DFT results

In2Al3P5 (space group R3m) | TPSS | mean electron mass 0.35 m_e
trigonal strontium zinc phosphide SrZn<sub>5</sub>P<sub>4</sub> (space group P-3m1, no. 164) | MACE-MPA-0 (machine-learned potential) (remark: without LO-TO splitting) | top optical phonon 272 cm-1
trigonal zinc antimonide ZnSb<sub>2</sub> (space group P-3m1, no. 164), cell parameters taken from CdSb<sub>2</sub> | r²SCAN+D4 | computed band gap 0.00 eV
Zn2CrS4 (space group Ama2) | r²SCAN+rVV10 | density of states within about 0.4 eV of the Fermi level 0.339 states/eV per atom | spin polarisation near the Fermi level 84.54 % | largest spin moment on one atom 2.424 μB
ilmenite zinc metastannate, at 10 gigapascals | HSE06 | lattice constant a 5.234 Å | lattice constant c 13.74 Å | density 7.091 g/cm³ | mean distance to the nearest neighbour 2.004 Å | mean distance from the Zn site to its 6 nearest neighbours 2.121 Å; vs measured: ZnSnO3 (R-3) at ambient pressure: a = 5.284, c = 14.091 Å (powder, X-ray diffraction)
Sn2Ge (space group Fm-3m) | r2SCAN | density 6.220 g/cm³ | mean distance to the nearest neighbour 2.996 Å | lattice constant a 6.918 Å | mean distance from the Sn site to its 4 nearest neighbours 2.996 Å
monoclinic C<sub>4</sub>H<sub>14</sub>Cl<sub>2</sub>CoN<sub>2</sub>O<sub>6</sub> (space group P2<sub>1</sub>/c, no. 14) | PBEsol | lowest optical phonon at the zone centre (negative if imaginary) 51.12 cm⁻¹
TaPtSe4 (space group P2/m), at 1 GPa | r2SCAN | density of states within about 0.2 eV of the Fermi level 0.516 states/eV per atom